{"compound": "Sr3MnN3", "space_group": "P6_3/m, #176", "system": "spins ferromagnetic", "method": "r²SCAN", "lattice constant a [Å]": 7.677, "lattice constant c [Å]": 5.254, "density [g/cm³]": 4.456, "mean distance to the nearest neighbour [Å]": 2.130, "experiment": "Sr3MnN3 (P63/m): a = 7.642 Å"}
{"compound": "URhAl", "space_group": "P-62m, #189", "system": "+2.25% uniaxial strain along [0001]", "method": "GGA-PBEsol", "lattice constant a [Å]": 6.644, "lattice constant c [Å]": 4.228, "density [g/cm³]": 11.34, "mean distance to the nearest neighbour [Å]": 2.687, "shortest distance from Al to its first shell of neighbours [Å]": 2.603, "longest distance from Al to its first shell of neighbours [Å]": 3.249, "experiment": "unstrained URhAl (P-62m): a = 6.97 Å (295 K)"}
{"compound": "ZrPt2Se6", "space_group": "C2/m, #12", "system": "+2.4% biaxial strain in the (001) plane", "method": "HSE06+D3", "lattice constant a [Å]": 14.38, "lattice constant b [Å]": 3.810, "lattice constant c [Å]": 7.952, "density [g/cm³]": 7.562, "mean distance to the nearest neighbour [Å]": 2.526, "shortest distance from Pt to its first shell of neighbours [Å]": 2.462}
{"compound": "SrCuSF", "space_group": "P4/nmm", "method": "HSE", "lattice constant a [Å]": 3.959, "lattice constant c [Å]": 8.686, "density [g/cm³]": 4.933, "mean distance to the nearest neighbour [Å]": 2.445, "shortest distance from Cu to its first shell of neighbours [Å]": 2.427, "longest distance from Cu to its first shell of neighbours [Å]": 2.427, "experiment": "a = 3.957, c = 8.66 Å (diffraction)"}
{"compound": "SrZrFe4Ge4", "space_group": "C2/m", "system": "spins ferromagnetic", "method": "GGA-PBEsol", "lattice constant a [Å]": 11.18, "lattice constant b [Å]": 4.052, "lattice constant c [Å]": 7.642, "density [g/cm³]": 7.164, "mean distance to the nearest neighbour [Å]": 2.452, "β of the conventional cell [°]": 111.9}
{"compound": "Fe7Ir", "space_group": "I4/mmm, #139", "method": "GGA-PBEsol", "lattice constant a [Å]": 4.020, "lattice constant c [Å]": 11.44, "density [g/cm³]": 10.48, "mean distance to the nearest neighbour [Å]": 2.452}
{"compound": "CdHg3STe3", "space_group": "Amm2, #38", "system": "+2% biaxial strain in the (001) plane", "method": "r²SCAN", "lattice constant a [Å]": 4.619, "lattice constant b [Å]": 9.257, "lattice constant c [Å]": 12.45, "density [g/cm³]": 7.045, "mean distance to the nearest neighbour [Å]": 2.721, "shortest distance from S to its first shell of neighbours [Å]": 2.630}
{"compound": "MnAg2", "space_group": "C2/m", "system": "+1% biaxial strain in the (010) plane", "method": "GGA-PBEsol", "lattice constant a [Å]": 9.089, "lattice constant b [Å]": 3.871, "lattice constant c [Å]": 5.716, "density [g/cm³]": 9.428, "mean distance to the nearest neighbour [Å]": 2.761, "shortest distance from Ag to its first shell of neighbours [Å]": 2.789}
{"compound": "BaCaAl4Se4Te4", "space_group": "C222, #21", "method": "r²SCAN", "lattice constant a [Å]": 6.514, "lattice constant b [Å]": 11.66, "lattice constant c [Å]": 11.46, "density [g/cm³]": 4.241, "mean distance to the nearest neighbour [Å]": 2.601}
{"compound": "InGa4P2N2Sb", "space_group": "Cm, #8", "system": "at 2.5 GPa", "method": "r²SCAN", "lattice constant a [Å]": 12.39, "lattice constant b [Å]": 3.693, "lattice constant c [Å]": 9.171, "density [g/cm³]": 5.542, "mean distance to the nearest neighbour [Å]": 2.121, "shortest distance from Sb to its first shell of neighbours [Å]": 2.563}
{"compound": "TiVSn2S8", "space_group": "P2/m, #10", "system": "-1% biaxial strain in the (001) plane", "method": "r2SCAN+D3(BJ)", "lattice constant a [Å]": 5.654, "lattice constant b [Å]": 6.949, "lattice constant c [Å]": 6.253, "density [g/cm³]": 4.006, "mean distance to the nearest neighbour [Å]": 2.436, "shortest distance from S to its first shell of neighbours [Å]": 2.395}
{"compound": "In4GaP4Bi", "space_group": "R3m, #160", "system": "-3% biaxial strain in the (0001) plane", "method": "r²SCAN", "lattice constant a [Å]": 4.085, "lattice constant c [Å]": 53.73, "density [g/cm³]": 5.529, "mean distance to the nearest neighbour [Å]": 2.515, "shortest distance from P to its first shell of neighbours [Å]": 2.369, "longest distance from P to its first shell of neighbours [Å]": 2.568}
{"compound": "dimorphite (As4S3)", "system": "at 1.5 GPa", "method": "HSE06+D3", "lattice constant a [Å]": 8.923, "lattice constant b [Å]": 7.679, "lattice constant c [Å]": 10.05, "density [g/cm³]": 3.819, "mean distance to the nearest neighbour [Å]": 2.212, "shortest distance from S to its first shell of neighbours [Å]": 2.208, "experiment": "As4S3 (Pnma): a = 9.12, b = 7.99, c = 10.1 Å (diffraction, on the paper's own axes); As4S3 (dimorphite I, Pnma) at ambient pressure: density 3.51 g/cm³"}
{"compound": "Pd2Cu5", "space_group": "C2/c, #15", "method": "r²SCAN", "lattice constant a [Å]": 11.66, "lattice constant b [Å]": 4.450, "lattice constant c [Å]": 6.799, "density [g/cm³]": 10.00, "mean distance to the nearest neighbour [Å]": 2.540, "β of the conventional cell [°]": 92.99}
{"compound": "Pd3Fe7", "space_group": "C2/m, #12", "system": "no spin", "method": "r²SCAN", "lattice constant a [Å]": 12.91, "lattice constant b [Å]": 3.568, "lattice constant c [Å]": 5.075, "density [g/cm³]": 10.29, "mean distance to the nearest neighbour [Å]": 2.459}
{"compound": "Ag2HgSnSe4", "space_group": "Pmn21", "system": "-1% uniaxial strain along [001]", "method": "r²SCAN", "lattice constant a [Å]": 8.499, "lattice constant b [Å]": 7.530, "lattice constant c [Å]": 7.032, "density [g/cm³]": 6.279, "mean distance to the nearest neighbour [Å]": 2.588, "shortest distance from Hg to its first shell of neighbours [Å]": 2.652, "experiment": "Ag2HgSnSe4 (Pmn21): a = 8.461, b = 7.34, c = 6.99 Å (diffraction, on the paper's own axes); unstrained Ag2HgSnSe4 (orthorhombic, Pmn21): density 6.523 g/cm³ (calculated from X-ray cell)"}